DFT results

Crystal, Space group, Case, Functional, Remark, Ionization potential (IP) [eV], measured
wurtzite aluminum nitride(10-10), No. 186, film thickness 8.0 Å, HSE06@PBE, -, 6.5, "AlN (P63mc): ionisation energy = 9.5 eV (air-exposed epitaxial film, unchanged after sputter and anneal, synchrotron ARUPS)"
wurtzite cadmium sulfide(10-10), -, film thickness 3.6 Å, DFT (r2SCAN), -, 6.0, CdS (P63mc): ionisation energy = 7.21 eV
monoclinic BiScSb2Te6, No. 6, "sheet, 2 monolayers", PBE+D3(BJ), doubtful, 5.3, -
CdTe, -, "(110) film, about 12 Å thick, with Se for the outermost Te", DFT (r2SCAN), -, 5.7, -
monoclinic zirconium disulfide(010), No. 14, film thickness 12.7 Å, DFT (PBE), -, 4.1, "ZrS2 (P-3m1): ionisation energy = 6.9 eV (single crystal, (001) face, photoemission threshold)"
GaBa3N3, -, "(0001) film, ~8 Å thick, indexed on the ordered crystal's axes, outermost Ga replaced by Sc", hybrid DFT (HSE06), -, 2.9, -
CdI2-type magnesium bromide, No. 164, "sheet, 4 monolayers", PBEsol+D3(BJ), -, 7.0, -
monoclinic SnGe2STe2(010), No. 8, film thickness 4.2 Å, DFT (PBE), -, 4.9, -